1. Zr2Cd4O (R-3m): r²SCAN total magnetic moment per atom 0.1 Bohr magnetons per atom
2. AuTeI (P21/c): GGA-PBE V/N 38 Å^3/atom [measured: volume = 32.36 Å³/atom (diffraction)]
3. Lu2Pd2ZnGa (P-62m): r²SCAN formation energy per atom -0.8 eV atom⁻¹
4. Ga2TiI6 (P21/c): HSE theoretical direct gap E_g^dir 1.08 eV